- CaTiS3 (space group Pm-3m): DFT-HSE06 (remark: doubtful: it includes the strain energy of another functional's geometry) heat of formation -1.47 eV atom⁻¹
- CoNi7B4 (space group Cmm2, no. 35): DFT-PBEsol atomic volume 8.5 A^3/atom
- GaAl2BP4 (space group Imm2, no. 44): DFT-PBEsol heat of formation -0.01 eV atom⁻¹
- BaSiF6 (space group R-3, no. 148): DFT-r2SCAN calculated smallest valence-to-conduction band gap at the same k-point 8.786 eV
- D019 Co3Mo (space group P63/mmc): DFT-PBEsol atomic volume 11.1 A^3/atom [expt.: volume 11.69 Å³/atom (diffraction)]
- CdMnSi (space group P4/nmm, no. 129): SevenNet-0 (machine-learned potential) (remark: not the ground state; doubtful: it relaxed to a cell whose proportions differ from the given one's by over 8%) lowest zone-center optical phonon frequency (negative if imaginary) 34.42 cm⁻¹
- InAs7O12 (space group P1, no. 1): HSE06+D3(BJ) calculated band gap 3.43 eV
- W2VSnS8 (space group P3m1, no. 156): rev-vdW-DF2 length of lattice vector a 3.351 Å, c-axis lattice parameter 23.49 Å, volumetric mass density 5.768 g/cm^3, nearest-neighbor distance averaged over all atoms 2.446 Å
- monoclinic Cu2SiS3 (space group Cc): DFT-r2SCAN harmonic mean of the directional hole effective masses 0.715 m₀
- Mo3Se2S2Te2 (space group Cm, no. 8), at 3 GPa: r²SCAN+rVV10 atomic volume 20.1 A^3/atom
- MoF6 (space group P-31m, no. 162), at 1.5 GPa: HSE06+D3 calculated band gap 5.98 eV
- C4H3N3 (space group Pc, no. 7): rVV10 atomic volume 10.4 A^3/atom [expt.: volume 10.74 Å³/atom (158 K, diffraction)]
- Ca4H6BrCl (space group C2/m), -3% uniaxial strain along [010]: MS0 harmonic mean of the directional hole effective masses 0.315 m₀
- C3HClTe3 (space group P21/c, no. 14), at 6 GPa: rVV10 calculated band gap 0.47 eV
- PtMoO4 (space group P21212, no. 18): DFT (LDA) near-Fermi-level density of states (DOS, window half-width ≈ 0.4 eV) 0.542 states/eV per atom
- NiCuAl4 (space group C2/m, no. 12): PET-OMat-S (machine-learned potential) (remark: without LO-TO splitting) highest Γ-point phonon frequency 394 cm⁻¹